{"formula": "Sr2Au3Ga4Bi", "sg": "P-4m2, no. 115", "xc": "r2SCAN", "volume per atom [Å^3/atom]": 23}
{"formula": "Ra2CrNpO6", "sg": "Fm-3m", "xc": "r2SCAN+U", "volume per atom [Å^3/atom]": 15}
{"formula": "lanthanum dicyanamide", "sg": "Cmcm, no. 63", "xc": "r2SCAN", "volume per atom [Å^3/atom]": 15}
{"formula": "BaAg(SeO3)2", "sg": "C2/c", "xc": "r2SCAN", "volume per atom [Å^3/atom]": 18}
{"formula": "LaPt2In5", "sg": "Immm, no. 71", "xc": "r2SCAN", "volume per atom [Å^3/atom]": 23}
{"formula": "C17H15NO2S", "sg": "P-1, no. 2", "xc": "r2SCAN+rVV10", "volume per atom [Å^3/atom]": 10}
{"formula": "C6H5Cu2N5", "sg": "P21/c", "xc": "r2SCAN+rVV10", "volume per atom [Å^3/atom]": 11, "measured": "volume 11.68 Å³/atom (100 K, diffraction)"}
{"formula": "NbPt5Cu", "sg": "P4/mmm, no. 123", "xc": "r2SCAN", "volume per atom [Å^3/atom]": 16}
{"formula": "ordered Cu2Sn0.5Ge0.5", "sg": "Cmcm, no. 63", "xc": "r2SCAN", "volume per atom [Å^3/atom]": 14}
{"formula": "Fe3SnGe2", "sg": "P6/mmm", "xc": "r2SCAN", "volume per atom [Å^3/atom]": 16}
{"formula": "Ca2ZnAl7", "sg": "P4mm, no. 99", "xc": "r2SCAN", "volume per atom [Å^3/atom]": 20}
{"formula": "Cu2SnTe4", "sg": "I-42m", "xc": "r2SCAN+rVV10", "volume per atom [Å^3/atom]": 29}
{"formula": "Ba3MgSb2O9", "sg": "P-3m1", "xc": "r2SCAN", "volume per atom [Å^3/atom]": 14, "measured": "Ba3MgSb2O9 (P63/mmc): volume 14.21 Å³/atom (diffraction)"}
{"formula": "Na3NpTi2Te6", "sg": "C2/m, no. 12", "xc": "r2SCAN+rVV10", "volume per atom [Å^3/atom]": 29}
{"formula": "KTlCu2F6", "sg": "Fm-3m, no. 225", "xc": "r2SCAN", "volume per atom [Å^3/atom]": 13}
{"formula": "C10H16I2N4S2Zn", "sg": "P-1, no. 2", "xc": "r2SCAN+rVV10", "volume per atom [Å^3/atom]": 12}
{"formula": "Ni7AlP2", "sg": "I4/mmm, no. 139", "xc": "r2SCAN", "volume per atom [Å^3/atom]": 11}
{"formula": "TlMnIBr2", "sg": "P21/m, no. 11", "xc": "r2SCAN+U+rVV10", "volume per atom [Å^3/atom]": 34}
{"formula": "TlBiZnCl6", "sg": "P-31c, no. 163", "xc": "r2SCAN+rVV10", "volume per atom [Å^3/atom]": 29}
{"formula": "WCo2Ni6", "sg": "C2/m, no. 12", "xc": "r2SCAN", "volume per atom [Å^3/atom]": 11}
{"formula": "CsThBS4", "sg": "P21/m, no. 11", "xc": "r2SCAN+rVV10", "volume per atom [Å^3/atom]": 25}
{"formula": "NiAu8Zn2", "sg": "C2/m", "xc": "r2SCAN", "volume per atom [Å^3/atom]": 16}
{"formula": "Cs2CaI3Br", "sg": "Immm, no. 71", "xc": "r2SCAN+rVV10", "volume per atom [Å^3/atom]": 47}
{"formula": "Ti2MoZn", "sg": "Fm-3m, no. 225", "xc": "r2SCAN", "volume per atom [Å^3/atom]": 15}
{"formula": "Ni7Sn", "sg": "P-6m2", "xc": "r2SCAN", "volume per atom [Å^3/atom]": 12}
{"formula": "Bi2CuIrO6", "sg": "P-1", "xc": "r2SCAN+U", "volume per atom [Å^3/atom]": 13}
{"formula": "ScAgIn2", "sg": "P4/mmm, no. 123", "xc": "r2SCAN", "volume per atom [Å^3/atom]": 21}
{"formula": "MnTa2S6", "sg": "C2/m", "xc": "r2SCAN+rVV10", "volume per atom [Å^3/atom]": 20}
{"formula": "Sc8Ni2Ru", "sg": "C2/m", "xc": "r2SCAN", "volume per atom [Å^3/atom]": 20}
{"formula": "BaMgGe2", "sg": "Pnma, no. 62", "xc": "r2SCAN", "volume per atom [Å^3/atom]": 26}
{"formula": "C4H9NOS2", "sg": "P-1, no. 2", "xc": "r2SCAN+rVV10", "volume per atom [Å^3/atom]": 10}
{"formula": "C25H25BrO5", "sg": "P1, no. 1", "xc": "r2SCAN+rVV10", "volume per atom [Å^3/atom]": 10}